We ran r2SCAN on Ga3Al5As8 (P1) and found that its theoretical band gap E_g is 1.74 eV.
When V5Se2 (I4/mmm) is calculated with vdW-DF, the theoretical band gap E_g is 0.00 eV.
When SnWS2Se2 (C2/m) is calculated with HSE06, the theoretical band gap E_g is 0.00 eV.
We ran r2SCAN on Ag3In (I4/mmm) (-0.8% uniaxial strain parallel to [001]) and found that its theoretical band gap E_g is 0.00 eV.
When Pb5S2Se2Te (C2/m) (uniaxial [010] strain of -2.25%, laterally clamped) is calculated with evGW0@r2SCAN, the theoretical band gap E_g is 0.66 eV.
When C24H12 (coronene) (P2_1/c) (under 2 GPa) is calculated with r2SCAN+D3(BJ)-ATM, the theoretical band gap E_g is 2.34 eV. In experiments on C24H12 (P21/c), the optical gap is 2.8 eV (film, 100 nm, electron energy-loss spectroscopy).
When PdNi2CuIn6 (Pm) is calculated with PBEsol, the theoretical band gap E_g is 0.00 eV.
We ran HSE06+D3(BJ) on In2SSe2 (R3m) (on the lattice of Sb2SSe2) and found that its theoretical band gap E_g is 1.04 eV.
We ran DSH on NaCl3 (sodium trichloride) (R-3m) (uniaxial [1-100] strain of +1%, laterally clamped) and found that its theoretical band gap E_g is 5.38 eV.
We ran r2SCAN on Au5Co (Cmmm) and found that its theoretical band gap E_g is 0.00 eV.
We ran r2SCAN+SOC on BaSrHfS4 (Cmmm) (+1% biaxial strain in the (001) plane, other dimensions held) and found that its theoretical band gap E_g is 1.09 eV.
When a freestanding sheet of ZnCl2 (zinc(II) chloride) is calculated with HSEsol, the theoretical band gap E_g is 6.19 eV.
We ran PBEsol on GaBSbAs (Pmm2) and found that its theoretical band gap E_g is 0.00 eV.
We ran LC-ωPBE on WS2 (tungsten(IV) sulfide) (P-6m2) (biaxial ε_∥ = +1.5%, (0001) plane) and found that its theoretical band gap E_g is 5.38 eV. Experiment gives WS2 (P-6m2) an optical gap of 2.01 eV (film, 1 layer, A exciton absorption peak).
We ran HLE17 on GaAlSTeSe (P1) (P1-type order, 43% pairs of dissimilar atoms) and found that its theoretical band gap E_g is 2.39 eV.
We ran rVV10 on HfTaW6S12Se4 (Imm2) (under 0.5 GPa) and found that its theoretical band gap E_g is 0.00 eV.